## half-Heusler TiIrAs, at 8 GPa
hybrid DFT (HSE06) results
calculated energy gap: 1.8 eV

## RbFeIrAs2 (space group I-4m2)
optB88-vdW results
net magnetization: 0.1 Bohr magnetons per atom

## Mg4Co (space group I4/m)
DFT (PBEsol) results
frequency of the lowest Γ-point optical mode (negative values denote imaginary frequencies): 161.9 cm^-1

## Ta2Mn3Si (space group R-3m)
PBEsol+DMFT results
largest paramagnetic-state d-shell local moment at long times: 1.010 Bohr magnetons
maximum instantaneous local moment of a d shell: 2.196 Bohr magnetons
mass enhancement factor: 2.179

## GaO (space group Imm2), +1% uniaxial strain along [010]
DFT (r2SCAN) results
remark: without LO-TO splitting
highest phonon wavenumber at q = 0 (without LO–TO splitting): 646 cm^-1

## MgGa2GeN4 (space group I-42m)
DFT (PBEsol) results
elastic modulus C13: 141.8 GPa
elastic modulus C33: 227.1 GPa
elastic modulus C44: 141.0 GPa
Poisson's ratio from the Hill-averaged bulk and shear moduli: 0.272
polycrystalline P-wave velocity: 7.515 km s⁻¹
transverse sound velocity vt of the polycrystalline aggregate: 4.206 km s⁻¹

## Ti4Pd3PtGe4 (space group P-43m)
BEEF-vdW results
me*: 1.06 m_e

## W2AuPd3 (space group Pmm2), +2.4% uniaxial strain along [001], other dimensions held
DFT (LDA) results
calculated energy gap: 0.0 eV

## AgAlSe2 (space group P3m1)
DFT (r2SCAN) results
remark: without LO-TO splitting
highest phonon wavenumber at q = 0 (without LO–TO splitting): 362 cm^-1

## B20 PtAl, +1.5% shear strain between [110] and [001]
r2SCAN+SOC results
DOS near EF (about ±0.2 eV): 0.190 states/eV per atom
E_strain: 0.827 meV per atom
shear stress σs: 1.214 GPa

## 1T-HfSe2, +1% uniaxial strain along [0001], other dimensions held
LDA (VWN) results
calculated energy gap: 0.3 eV
experiment: unstrained HfSe2 (CdI2-type layered hexagonal, P-3m1): band gap = 1.22 eV (single crystal, 300 K, optical absorption)

## CaNiF6 (space group R-3), +4.5% uniaxial strain along [1-100]
r2SCAN+rVV10 results
V/N: 12 Å^3/atom

## Al4TiGeO10 (space group Amm2)
DFT (r2SCAN) results
formation energy: -3.0 eV atom⁻¹

## orthorhombic tridymite (SiO2) (space group C2221), -3% uniaxial strain along [001]
rMGGAC results
calculated energy gap: 6.8 eV
experiment: SiO2 (P3221): optical gap = 8.5 eV (the onset of absorption, not the exciton's peak, at 80 K, by optical absorption, on a single crystal)

## γ′-TiCo3, -1.2% biaxial strain in the (110) plane
MEAM (force field) results
V/N: 12 Å^3/atom
experiment: unstrained TiCo3 (Pm-3m): volume = 11.80 Å³/atom (diffraction)

## BaLaNi2P2 (space group P-3m1)
AM05 results
formation energy: -1.0 eV atom⁻¹

## Pb2CdSnS4 (space group R-3m), on the lattice of Pb2CdSnSe4
hybrid DFT (HSE06) results
calculated direct band gap: 1.077 eV

## Ta8CuRuRh2 (space group I4/mmm)
PET-MAD-S 1.6 (machine-learned potential) results
remark: without LO-TO splitting
highest phonon wavenumber at q = 0 (without LO–TO splitting): 206 cm^-1

## PBiO5 (space group C2/c)
DFT (PBEsol) results
me*: 1.14 m_e

## Ti2Au3 (space group P4/nmm)
MACE-MPA-0 (machine-learned potential) results
elastic modulus C44: 76.69 GPa
Poisson's ratio from the Hill-averaged bulk and shear moduli: 0.338

## ordered LiBr0.2I0.8 (space group I4/mmm)
DFT (r2SCAN) results
remark: without LO-TO splitting
highest phonon wavenumber at q = 0 (without LO–TO splitting): 316 cm^-1

## Y2AgCu3 (space group P4mm)
PET-OMat-S (machine-learned potential) results
formation energy: -0.2 eV atom⁻¹

## HfNbN2 (space group Pmm2)
TM results
V/N: 11 Å^3/atom

## Zn3MoO6 (space group R-3)
PET-OMat-S (machine-learned potential) results
remark: doubtful: the cell is unstable against strain in DFT
elastic modulus C11: 147.6 GPa
elastic modulus C12: 151.7 GPa
elastic modulus C13: 95.16 GPa
elastic modulus C33: 145.5 GPa
elastic modulus C44: 14.34 GPa

## LiZnH3 (space group R-3c)
vdW-DF2 results
me*: 0.55 m_e

## ordered In0.5Ga0.5S0.75Se0.25 (space group R3m)
r2SCAN+D3(BJ) results
V/N: 25 Å^3/atom

## ZrSiC2 (space group P3m1)
revTPSS results
hole effective mass (harmonic mean over directions): 0.387 m_e

## ordered Ba0.5Sr0.5SO3 (space group R-3)
r2SCAN+D4 results
formation energy: -2.3 eV atom⁻¹

## BeZnS2 (space group R3m), +1.6% biaxial strain in the (0001) plane
MACE-MPA-0 (machine-learned potential) results
E_strain: 4.447 meV per atom
avg. in-plane stress (+ = tension): 2.526 GPa

## Sc4SnC2Sb (space group P-6m2)
hybrid DFT (HSE06) results
remark: doubtful: it includes the strain energy of another functional's geometry
formation energy: -0.9 eV atom⁻¹

## ordered Sn0.4Si0.6 (space group Imm2), at 3 GPa
HISS results
remark: doubtful
calculated energy gap: 0.3 eV

## Li2Nb2Se3S (space group P3m1)
hybrid DFT (HSE06) results
V/N: 17 Å^3/atom